Compound  Space group  measured  Method  Remark  Result
Ni1 Ru1 W2  No. 123  -  r2SCAN meta-GGA  -  nearest-neighbour Ni–Ru distance 2.70 Å; shortest W–W bond length 2.70 Å
Pt3 Sc4  No. 166  -  r2SCAN meta-GGA  -  Sc 3d projected DOS at the Fermi level (states/eV per Sc atom) 0.46; Pt 5d projected DOS at the Fermi level (states/eV per Pt atom) 0.19
Ir1 Rh4 Zn5  No. 123  -  r2SCAN meta-GGA  -  Fermi-level density of states 0.53 per eV per atom
Ca3Ni4Zn4  I-43m  -  r2SCAN meta-GGA  metallic, and in good metals electrons carry most of the heat  K/μ 2.53; longitudinal wave speed c_L 4.79 km s⁻¹; v_t 2.44 km s⁻¹; average sound velocity 2.73 km s⁻¹; Debye temperature 311 K; minimum lattice thermal conductivity κ_min 0.79 W m⁻¹ K⁻¹
Mn1 O6 Pb1 Tl2  No. 146  -  r2SCAN meta-GGA  -  average volume of thallium atoms by Bader partitioning 16.6 Å3; average volume of lead atoms by Bader partitioning 19.7 Å3; average volume of manganese atoms by Bader partitioning 7.0 Å3; average volume of oxygen atoms by Bader partitioning 12.8 Å3
Al2 Te4 Zn1  No. 111  -  r2SCAN+rVV10  -  band-gap shift per unit pressure -48.3 meV/GPa; calculated band gap volume deformation potential 1.98 eV; calculated dE_g^dir/d ln V 1.88 eV; bulk modulus of elasticity 41.0 GPa
Mo1 Nb1 W4  No. 12  -  r2SCAN meta-GGA  -  elastic stiffness constant C11 451 GPa; elastic stiffness constant C12 218 GPa; elastic stiffness constant C13 191 GPa; elastic stiffness constant C22 459 GPa; elastic stiffness constant C23 182 GPa; elastic stiffness constant C33 487 GPa
Cu1 N2 O6  No. 2  -  r2SCAN+rVV10  -  in-plane hole mass 3.5 m_0; hole density-of-states effective mass 3.6 m_0; effective density of states in the valence band at 300 K 1.7e+20 per cm³; separation of the two highest valence bands in the VBM spin channel 0.98 eV; energy spacing ΔE between the α- and β-spin valence-band tops 0.34 eV
Ag2 Mg3 Sc1  No. 26  -  r2SCAN meta-GGA  -  mean Bader charge on scandium atoms 1.39 e; mean Bader charge on magnesium atoms 1.41 e; mean Bader charge on silver atoms -2.81 e
Ce1 Cu2 Na2 S4  No. 12  -  r2SCAN meta-GGA  -  energy spacing of the two uppermost valence bands 0.33 eV
C1 Ca1 F1 O3 Rb1  No. 187  C1 Ca1 F1 O3 Rb1 (P-62m): volume 15.51 Å³/atom (293 K, diffraction)  r2SCAN meta-GGA  -  average volume per atom 15 Å^3/atom
B2 Mn1 O6 Sn2  No. 12  -  r2SCAN+U+rVV10  -  band-gap shift per unit pressure -219 meV/GPa; calculated band gap volume deformation potential 7.10 eV; calculated dE_g^dir/d ln V 7.55 eV; d ln M/d ln V 0.02; bulk modulus of elasticity 32.4 GPa
C4H7ON  No. 2  -  r2SCAN+rVV10  -  m_e* (13° from a*) 2.3 m_0; effective mass m_n* for electrons 18° away from [01−1] 11 m_0; effective mass m_n* for electrons 7° away from [011] 16 m_0
In2 Ni2 Zn1  No. 71  -  r2SCAN meta-GGA  -  L* (CIELAB colour) 76; redness (a*) 1; CIELAB b* 3; chroma (C*_ab) 4
Br3 Fr1 In1  No. 147  -  r2SCAN+rVV10  -  formation energy -1.4 eV per atom
Ca2BiIrO6  P21/c  -  r2SCAN meta-GGA  -  elastic stiffness constant C46 3.8 GPa